Computed values

crystal  symmetry  system  theory  remark  result  experimental value
La1 O4 Sb1  #14  -  r2SCAN+rVV10  -  heat of formation -2.63 eV per atom  -
In1 Ni6 Zn3  #11  -  DFT-PBEsol  -  calculated density 9.25 g/cc; ΔE vs. competing phases 26 meV per atom; DOS(E$_{F}$) 0.52 per eV per atom  -
Hf1 Pd6 Ta1  #123  -  DFT-r2SCAN  -  G-modulus 86 GPa; Young's modulus (Y) 227 GPa  -
BaAg3Zn2  P6/mmm  (20-21) surface  r2SCAN+rVV10  -  surface energy per unit area 0.93 J/m2  -
Hg3TeS2  C2  -  DFT-r2SCAN  -  heat of formation -0.20 eV per atom  -
Ag2 Cd1 S2 Se2 Sn1  #5  -  HSEsol  -  heat of formation -0.43 eV per atom  -
Zn2InGaO5  P63/mmc  -  DFT-HSE06  -  calculated energy band gap 3.10 eV  band gap 3.23 eV (powder, optical gap)
In11GaW12O48  Cmmm  -  r2SCAN+U  the magnetic order is undecided  total magnetic moment per atom 0.00 Bohr magnetons per atom  -
NiAs-type CoAs  -  (10$\bar{1}$2) face  DFT-r2SCAN  -  surface energy per unit area 1.22 J/m2  -
Mg2 Tl1 Y3  #164  -  DFT-r2SCAN  -  bulk modulus 51 GPa  -
AgMg2AlS4  I-42m  -  r2SCAN+rVV10  -  atomic volume 21.7 Å³ per atom  -
Ag1 Cu1 Ge1 Te3  #11  (1 0 1) face  the study of adsorption in HSE06 (starting from r2SCAN+rVV10's structures)  -  H adsorption energy (HSE06) 0.13 eV; ΔE$_{ads}$(CO) at the HSE06 level -0.16 eV; HSE06 adsorption energy of H relative to that of CO 0.29 eV  -
Zn8Ge8Te8SO47  P1  -  r2SCANh  -  calculated fundamental gap including spin–orbit effects 2.62 eV; calculated density 6.16 g/cc; ΔE vs. competing phases 103 meV per atom  -
Ti4GeN2  Cmcm  interstitial Li  DFT-r2SCAN  -  binding energy of an extra lithium atom to the host lattice -2.88 eV; intercalation voltage for one added Li atom -2.88 V; relaxation volume Ω$_{rel}$ of an interstitial lithium atom 9.4 Å³; ΔM$_{tot}$ of the cell on adding one Li atom 0.00 μ_B  -
Ba2CuO3  Immm  -  r2SCAN+rVV10  -  calculated density 6.36 g/cc; ΔE vs. competing phases -35 meV per atom; atomisation energy per atom 5.09 eV per atom  -
Ba3 Ge1 O5  #140  -  DFT-r2SCAN  -  heat of formation -2.74 eV per atom  -
Bi3 O7 Sb1  #2  -  DFT-HSE06  -  calculated minimum vertical gap between the valence and conduction bands 3.61 eV; calculated fundamental gap including spin–orbit effects 3.27 eV  band gap 2.71 eV (powder, UV-vis diffuse reflectance)
Al1 Cu2 In1 S3 Se1  #1  -  DFT-r2SCAN  -  bulk modulus 76 GPa  -
Al3 In2 Sn1 Sr5  #187  (0001) face  RPBE  -  RPBE adsorption energy of C 3.70 eV  -
Hf1 N5 Y4  #87  H interstitial (H$_\text{i}$)  DFT-r2SCAN  -  binding energy of an extra hydrogen atom to the host lattice -0.62 eV; relaxation volume Ω$_{rel}$ of an interstitial hydrogen atom 4.8 Å³; ΔM$_{tot}$ of the cell on adding one H atom 0.00 μ_B  -
La3 Ru2 Sn3  #12  (1 0 0) face  DFT-r2SCAN  on the LaSn side of (100), next to La and Sn, at a higher saddle than the lowest, with the bond at 1.28 Å  E$_{TS}$(N$_{2}$ dissociation, r²SCAN) 0.901 eV  -
Ge6 Ir7 Tm4  #229  -  DFT-r2SCAN  -  G-modulus 110 GPa; Young's modulus (Y) 274 GPa  -
Au4 Ti1  #87  -  DFT-r2SCAN  -  largest atomic magnetic moment 0.57 μ_B; μ_0M_s 0.00 T; magnitude of the spin polarisation P at the Fermi energy 0.00 %; min(E$_{non}$-FM) − E$_{FM}$ -13 meV per magnetic atom  -
Ga1 Mo4 S4 Se4  #216  -  DFT-r2SCAN  -  atomic volume 19.9 Å³ per atom  -